1. Co1 Fe5 Pt6 (Cmmm): GGA-PBEsol volume 13.3 Å³/atom
2. MnAl12 (Im-3), -0.75% uniaxial strain along [111]: r²SCAN volume 15.6 Å³/atom
3. C2H6N10O2 (P-1), pressurized to 4.5 GPa: HSE06+D3 calculated smallest direct gap 4.427 eV
4. Cu1 Ga2 Sc6 (P-62m): MS1 (remark: doubtful: it includes the strain energy of another functional's geometry) formation energy -0.37 eV/atom
5. schneiderhöhnite (Fe4As5O13): r²SCAN (remark: not the ground state) volume 13.5 Å³/atom [measured: volume = 13.43 Å³/atom (diffraction)]
6. Cu1 Ga2 P1 S2 (I-4m2), under uniaxial strain of +3% in the [001] direction: AM05 volume 19.2 Å³/atom
7. As1 Mo2 Ni1 (P2_1/m), cell parameters taken from Ta2NiAs: r²SCAN mean distance to the nearest neighbour 2.415 Å, mean distance from the Mo site to its first shell of neighbours 2.746 Å
8. oxide argyrodite Li6PO5Br, biaxial ε_∥ = +1.5%, (001) plane: DD-PBE0 calculated smallest direct gap 8.580 eV
9. Hg3 Se1 Te2 (I-4m2): r²SCAN lowest optical phonon at the zone centre (negative if imaginary) 15.22 cm⁻¹
10. Cr1 V10 (C2/m): HSE (remark: doubtful: it relaxed to a cell whose proportions differ from the given one's by over 8%) density of states within about 0.4 eV of the Fermi level 0.923 states/eV per atom
11. FePd2Ag (P4/mmm): GGA-PBEsol volume 14.4 Å³/atom
12. Ba2 Bi1 O6 Ta1 (R-3): G0W0+BSE median energy of the optical transitions 6.106 eV
13. corundum-type indium sesquioxide, +2.25% [1-100]/[11-20] shear strain: HSE calculated band gap 2.74 eV [measured: unstrained In2O3 (corundum (α), R-3c): optical gap = 3.7 eV]
14. TiCo2Si6 (P-3m1): PET-OMat-S (machine-learned potential) formation energy -0.39 eV/atom
15. MgZnSi2O6 (P3m1), on the lattice of CdZnSi2O6: HSE calculated band gap 2.37 eV
16. Ge2 Ni2 Se1 Te1 (P2_1): r²SCAN formation energy -0.19 eV/atom
17. Cs2 F6 Fe1 Rb1 (I4/m): PET-OMat-S (machine-learned potential) lowest optical phonon at the zone centre (negative if imaginary) 25.65 cm⁻¹
18. TlSe-type InGaSe2 (I4/mcm), under uniaxial strain of +2.4% in the [110] direction: r²SCAN energy relative to the unstrained cell 1.549 meV/atom, uniaxial stress, positive in tension 0.783 GPa
19. Al1 Mn1 (P4/mmm), biaxial ε_∥ = +2.4%, (001) plane: GGA-PBEsol (remark: not the ground state) lattice constant a 2.857 Å, lattice constant c 3.098 Å, density 5.380 g/cm³, mean distance to the nearest neighbour 2.546 Å, shortest distance from Al to its first shell of neighbours 2.546 Å, longest distance from Al to its first shell of neighbours 2.857 Å [measured: unstrained Al1 Mn1 (P4/mmm): a = 2.773, c = 3.608 Å (powder, synchrotron X-ray diffraction); unstrained Al1 Mn1 (τ (L1_0), P4/mmm): density = 5.2 g/cm³]
20. S3 Se2 Te1 Ti3 (P3m1): r2SCAN+D3(BJ) volume 21.4 Å³/atom
21. C20H10F8O4 (P-1): r2SCAN+D3(BJ) electron effective mass 4.13 m_e
22. Co9 Fe2 Pd1 (P3m1), under uniaxial strain of +2% in the [0001] direction: DFT-LDA magnetic moment 1.60 μB/atom
23. Li2 Mg1 S4 Si1 (P1): B3LYP median energy of the optical transitions 8.226 eV
24. Pt3 Ti2 (Cmcm): PET-OMat-S (machine-learned potential) shear modulus (Hill average) 51.96 GPa, Young's modulus (Hill average) 142.5 GPa, Poisson's ratio (Hill average) 0.371, longitudinal speed of sound in a polycrystal 4.222 km/s, transverse speed of sound in a polycrystal 1.909 km/s, elastic Debye temperature 255.1 K
25. Ge1 Rh4 Ti1 Zn2 (P4/mmm): HSE volume 13.5 Å³/atom
26. Cu1 Pt12 Ti3 (P4/mmm): SevenNet-0 (machine-learned potential) formation energy -0.70 eV/atom
27. Cl6 Cs2 Hg1 Pb1 (Fm-3m): GGA-PBEsol electron effective mass 0.27 m_e
28. D022 vanadium trialuminide: GGA-PBEsol reflectance at 589 nm 54.29 %, refractive index at 589 nm 5.063, extinction coefficient at 589 nm 2.747, refractive index at 193 nm 0.813, extinction coefficient at 193 nm 3.066
29. Mg1 Pd2 Zn1 (Pm-3m): GGA-PBEsol (remark: doubtful: the k-mesh, or the interpolation on it, may be too coarse) density of states within about 0.4 eV of the Fermi level 0.341 states/eV per atom
30. Cu15 Ir1 (P-6m2): GGA-PBEsol (remark: without LO-TO splitting) highest zone-center phonon 271 cm-1
31. BaCr2O5 (Pmmn), +1.5% uniaxial strain along [001]: HISS magnetic moment 0.00 μB/atom
32. Mg2ScNi9 (R-3m), +1% biaxial strain in the (0001) plane: r²SCAN density of states within about 0.4 eV of the Fermi level 0.894 states/eV per atom, spin polarisation near the Fermi level -38.88 %, largest spin moment on one atom 0.385 μB, energy relative to the unstrained cell 2.250 meV/atom, mean in-plane stress, positive in tension 2.937 GPa